FeCl2F6 (R-3, #148) (at 1.5 gigapascals) was studied in r²SCAN+D3(BJ), where its unit-cell parameter a equals 7.070 Å, its c lattice constant equals 8.653 Å, its theoretical density equals 3.202 g/cm³, its ⟨dNN⟩ equals 1.787 Å, its shortest Cl–neighbor distance in the first coordination shell equals 1.890 Å and its maximum first-shell Cl–neighbour separation r_max equals 1.890 Å.
Pd2Ta5 (I4/mmm, #139) was studied in mBEEF, where its DOS within ~0.2 eV of EF equals 0.819 states/eV per atom.
SnAsS3 (C2/m, #12) was studied in GW (G0W0 from PBE), where its absorption edge at α = 10 μm⁻¹ equals 2.424 eV, its R(589 nm) equals 32.43 %, its optical constant n at 589 nm equals 3.645 and its 193 nm extinction coefficient equals 2.001.
rutile VO2 (P42/mnm) (+1.5% uniaxial strain along [110]) was studied in MACE-MPA-0 (machine-learned potential), where its V/N equals 10.4 Å³/atom. Experiment gives unstrained VO2 (P42/mnm) a volume of 9.77 Å³/atom (diffraction).
Within HSE06, CaBa2SeO6 (Fm-3m, #225) is found to have a calculated band-gap energy of 4.44 eV.
Within PBEsol, Au4Pt2Ca (I4/mmm, #139) is found to have a V/N of 18.1 Å³/atom.
Ni2EuSb2 (I4/mmm, #139) was studied in SevenNet-l3i5 (machine-learned potential), where its ΔHf equals -0.56 eV atom⁻¹.
Within HSE06, NbHf4N4 (I4/m, #87) is found to have a calculated band-gap energy of 0.00 eV.
Al2Ni8P (Immm, #71) was studied in LDA, where its DOS within ~0.4 eV of EF equals 0.736 states/eV per atom.
Within PBEsol+DMFT, FeRu2Co (P4/mmm, #123) is found to have a max. long-lived d moment (PM state) of 0.683 μB, a maximum short-time (τ = 0) d-shell moment of 1.975 μB and a mass enhancement factor of 1.563.
RuMg2H6 (Fm-3m, #225) was studied in WC, where its me* equals 0.71 m_e.
Within PBEsol, HgNaSe (C2/m, #12) (-1% axial strain in the [001] direction) is found to have a directionally averaged hole effective mass (harmonic mean) of 0.452 m_e, a total energy per atom referenced to zero strain of 0.158 meV atom⁻¹ and a uniaxial stress (tension positive) of -0.128 GPa.
P2Te3 (C2/m, #12) was studied in vdW-DF2, where its lowest Γ-point phonon frequency excluding acoustic modes (imaginary reported as negative) equals -123.8 1/cm.
Within CAM-B3LYP, CdLiI3 (C2/m, #12) is found to have a calculated minimum direct band gap of 6.745 eV.
Within r2SCAN, Ruddlesden-Popper SnSr2O4 (I4/mmm, #139) is found to have a V/N of 14.9 Å³/atom.
Sn5C4O (Immm, #71) was studied in HSE06, where its DOS within ~0.2 eV of EF equals 0.118 states/eV per atom.